Zr9S2 (I41/amd): calculated and measured properties

Volume: calculated: r²SCAN 21.03 Å³/atom | experiment: 20.77 Å³/atom (diffraction)